First-principles data

| Compound | Symmetry | Case | Theory | Remark | Volume per atom [Å^3/atom] | experiment |
|---|---|---|---|---|---|---|
| Mo2PtNi | P2/m | - | PBE | - | 14.5 | - |
| ordered Sc0.75Al0.25N | Cmmm | - | CHGNet 0.3.0 (machine-learned potential) | - | 10.7 | - |
| Ga2Al2Se3S | P3m1 | - | PBE+D3(BJ) | - | 23.7 | - |
| Tl2As2SnS6 | P-3 | - | r²SCAN | - | 25.9 | volume 25.17 Å³/atom (diffraction) |
| CdZnSeS | Pmm2 | - | Stillinger-Weber (force field) | - | 23.8 | - |
| GeSi3C3Sn | P3m1 | +3% biaxial strain in the (0001) plane | GFN1-xTB (tight binding) | - | 15.0 | - |
| Fe2PtPd2Ni3 | Pmm2 | - | PET-OMat-S (machine-learned potential) | - | 12.9 | - |
| FeCo3S8 | R-3 | - | PBE | - | 13.8 | - |
| Hf2CS MAX phase | P63/mmc | - | PET-OMAD-S (machine-learned potential) | - | 14.5 | - |
| SiCO4 | P21 | +1.6% biaxial strain in the (010) plane | PET-MAD-S 1.6 (machine-learned potential) | - | 10.9 | - |
| TlGaPAs | P3m1 | -2% uniaxial strain along [0001] | PBEsol | - | 24.6 | - |
| GeTiO4 | F-43m | -4.5% biaxial strain in the (001) plane | PET-OMat-S (machine-learned potential) | - | 22.5 | - |
| Li8WO6 | R-3 | -1.5% biaxial strain in the (0001) plane | MACE-MPA-0 (machine-learned potential) | - | 8.9 | - |
| In | Fm-3m | - | LDA | - | 25.1 | In (I4/mmm): volume 25.49 Å³/atom (diffraction) |
| ordered W0.5Mo1.5N | Imm2 | - | PET-MAD-S 1.6 (machine-learned potential) | - | 12.1 | - |
| MgZn2O3 | Cmc21 | -3% biaxial strain in the (001) plane | PET-MAD-S 1.6 (machine-learned potential) | - | 11.4 | - |
| vanadium dichloride | C2/m | - | PBE+D3(BJ) | - | 20.2 | - |
| ordered Hf0.25Ti0.75Si | Pm | - | PET-MAD-S 1.6 (machine-learned potential) | - | 15.4 | - |
| MgMnO2 | P3m1 | - | r²SCAN | not the ground state | 12.6 | - |
| Fe2PtNi | Cmmm | -1% biaxial strain in the (010) plane | EAM (force field) | - | 11.7 | - |
| CoPt2Cu | I-4m2 | - | SevenNet-l3i5 (machine-learned potential) | - | 13.7 | - |
| indium(III) antimonide | - | - | PW91 | - | 36.4 | volume 33.85 Å³/atom (diffraction) |
| La2FeCoO6 | P-1 | - | PBEsol | - | 11.2 | - |
| LiSbTe2 | P-3m1 | -2% uniaxial strain along [0001] | PBEsol | - | 27.2 | - |